Computed values

DFT (LDA) gives BaAuIn (#187) a formation enthalpy of -0.6 eV per atom.
r2SCAN+D3(BJ)-ATM gives InGaAl4P2As4 (#8) (biaxial ε∥ = +1%, (100) plane) an average ε∞ of 8.843 and a mean long-wavelength refractive index of 2.974.
DFT (PBEsol) predicts that ScSnN (#187) has an average volume per atom of 17 Å3/atom.
hybrid DFT (HSE06) predicts that Mg2Pb3S4Se (#160) (remark: without LO-TO splitting) has a highest Γ-point phonon frequency of 340 cm-1.
hybrid DFT (HSE06) predicts that Pd2CuIn (P4/mmm) has an electronic DOS in a window of about ±0.2 eV centered on the Fermi energy of 0.169 states/eV per atom and a mean Fermi velocity ⟨vF⟩ of 8.800 10⁵ m/s.
DFT (PBEsol) gives ordered BaSe0.75Te0.25 (#139) a formation enthalpy of -2.0 eV per atom.
rVV10 predicts that MgAg2SnS4 (#111) (remark: doubtful: the gap is so narrow that the bands may be inverted) has a reciprocal of the direction-averaged inverse hole effective mass of 0.237 m_e.
DFT (PBEsol) predicts that In4Sb3Bi (P-43m) (remark: without LO-TO splitting) has a highest Γ-point phonon frequency of 168 cm-1.
In experiments on FeSi (P213), the smallest direct gap is 0.08 eV (single crystal, 4.2 K, infrared reflectivity and THz spectroscopy). hybrid DFT (HSE06) predicts that epsilon-FeSi (#198) has a theoretical smallest direct gap of 1.513 eV.
SevenNet-0 (machine-learned potential) predicts that Cu2Ga2SO3 (#8) has a Hill-averaged shear modulus GH of 29.22 GPa, a Young's modulus (Voigt–Reuss–Hill average) of 78.66 GPa, a ν_VRH of 0.346, a vL (polycrystal) of 4.626 km/s, a transverse wave speed cT in a polycrystalline solid of 2.246 km/s and a Debye temperature from elastic constants of 324.5 K.
optB88-vdW gives Au2SnSb (#166) (remark: without LO-TO splitting) a highest Γ-point phonon frequency of 102 cm-1.
DFT (PBEsol) predicts that CdZn7Se2Te6 (#25) (+1.6% (010) biaxial strain, out-of-plane dimension fixed) has an energy relative to the unstrained structure of 5.068 meV/atom and an average in-plane stress (tensile positive) of 1.804 GPa.
rev-vdW-DF2 predicts that B3AlPSb3 (#160) (remark: doubtful: it includes the strain energy of another functional's geometry) has a formation enthalpy of 0.4 eV per atom.
DFT (PBEsol) predicts that MgCuP (P4/nmm) has a Hill-averaged shear modulus GH of 47.62 GPa, a Young's modulus (Voigt–Reuss–Hill average) of 123.4 GPa, a second-order elastic constant C11 of 182.5 GPa, a second-order elastic constant C12 of 33.70 GPa, a second-order elastic constant C13 of 75.93 GPa and a second-order elastic constant C33 of 174.2 GPa.
PET-MAD-S 1.6 (machine-learned potential) predicts that NbVC (#65) (remark: without LO-TO splitting) has a highest Γ-point phonon frequency of 713 cm-1.
DFT (PBEsol) gives Ba2ScAuO6 (#225) a formation enthalpy of -2.2 eV per atom.
SevenNet-l3i5 (machine-learned potential) predicts that zircon-type GdAsO4 has a wavenumber of the lowest-lying optical phonon at the Brillouin zone centre (negative if imaginary) of 95.04 cm-1.
DFT (PBEsol) gives Na2SnSTe2 (#156) (using the Ag2SnSTe2 cell parameters) an electronic DOS in a window of about ±0.2 eV centered on the Fermi energy of 0.462 states/eV per atom.
r2SCAN+rVV10 predicts that Ga4AlP2Sb3 (#160) has an electronic DOS in a window of about ±0.2 eV centered on the Fermi energy of 0.024 states/eV per atom.
hybrid DFT (HSE06) gives VRuIr6 (P4/mmm) a theoretical band-gap energy of 0.0 eV.
DFT (r2SCAN) gives Sr2ZnNAs (#11) a ρ_calc of 4.838 g/cm3, a mean nearest-neighbour distance of 2.280 Å, a unit cell dimension a of 6.884 Å, a b lattice parameter of 4.025 Å, a lattice parameter c of 8.588 Å and a lattice angle β of the conventional cell of 108.1 degrees.
DFT (r2SCAN) predicts that Ti3Ga (#194) (using the Ti3Sn cell parameters) has a mean nearest-neighbour distance of 2.879 Å and an avg. NN distance at the Ga site (12 neighbors) of 2.921 Å.
DFT (PBEsol) gives Ba4ZrSnO8 (#65) a highest zone-center phonon frequency of the computed cell of 745.1 cm-1, a reciprocal of the direction-averaged inverse hole effective mass of 2.037 m_e, a Hill-averaged shear modulus GH of 57.67 GPa, a Young's modulus (Voigt–Reuss–Hill average) of 148.2 GPa, a ν_VRH of 0.284 and a vL (polycrystal) of 5.464 km/s.
DFT (PBEsol) predicts that Li2TlBiI4Br2 (P1) (remark: without LO-TO splitting) has a highest Γ-point phonon frequency of 233 cm-1.